CaMoO4 (I41/a): calculated and measured properties

Density. Calculations give 4.555 g/cm³ with DFT-LDA. Experiment gives 4.35 g/cm³ (tetragonal, 298 K), 4.256 g/cm³ (powellite (scheelite type), 298 K, X-ray density, X-ray diffraction) and 4255 kg/m³, or 4.255 g/cm³ (tetragonal 4/m, single crystal).

C13. Calculations give 55.85 GPa with DFT-LDA and 48.75 GPa with PET-OMat-S+D3(BJ) (machine-learned potential). Experiment gives 44.6 GPa (single crystal), 44.8 GPa (single crystal, 293 K) and 46.6 GPa (tetragonal, single crystal, 298 K).

C12. Calculations give 80.99 GPa with DFT-LDA and 65.1 GPa with PET-OMat-S+D3(BJ) (machine-learned potential). Experiment gives 66 GPa (tetragonal 4/m, single crystal), 64.8 GPa (single crystal, 293 K), 66.4 GPa (single crystal) and 65 GPa (powellite, single crystal, 298 K).

Debye temperature. Calculations give 420.1 K with DFT-LDA and 407 K with PET-OMat-S+D3(BJ) (machine-learned potential). In the lab it is 432.8 K (298 K, from elastic constants, Hill average from single-crystal elastic constants, ultrasonic pulse).

C44. Calculations give 36.03 GPa with DFT-LDA and 33.18 GPa with PET-OMat-S+D3(BJ) (machine-learned potential). In the lab it is 36.9 GPa (single crystal, 293 K) and 36.8 GPa (powellite, single crystal, 298 K).

Longitudinal speed of sound. Calculations give 5.465 km/s with PET-OMat-S+D3(BJ) (machine-learned potential) and 5.66 km/s with DFT-LDA. In the lab it is 5.601 km/s (tetragonal, single crystal, 298 K, Hill average of single-crystal constants, adiabatic, ultrasonic pulse) and 5.634 km/s (293 K, Hill average from single-crystal elastic constants).

C33. Calculations give 145.6 GPa with DFT-LDA and 122.8 GPa with PET-OMat-S+D3(BJ) (machine-learned potential). In the lab it is 127 GPa (powellite, single crystal, 298 K).

Formation energy. Calculations give -2.853 eV/atom with DFT-LDA and -2.756 eV/atom with r2SCAN meta-GGA. Experiment gives -369.5 kcal/mol, or -2.671 eV/atom (formation enthalpy, 298 K) and -1541.4 kJ/mol, or -2.6626 eV/atom (formation enthalpy, single crystal, 298 K).

Transverse speed of sound. Calculations give 2.896 km/s with DFT-LDA and 2.877 km/s with PET-OMat-S+D3(BJ) (machine-learned potential). Measurements give 3.06 km/s (293 K, Hill average from single-crystal elastic constants) and 3.066 km/s (tetragonal, single crystal, 298 K, Hill average of single-crystal constants, adiabatic, ultrasonic pulse).

Volume. Calculations give 13.03 Å³/atom with PET-OMat-S+D3(BJ) (machine-learned potential), 12.95 Å³/atom with r2SCAN meta-GGA, 13.44 Å³/atom with PET-OMat-S (machine-learned potential), 12.76 Å³/atom with PET-OMAD-S (machine-learned potential) and 12.15 Å³/atom with DFT-LDA. In the lab it is 12.98 Å³/atom (diffraction).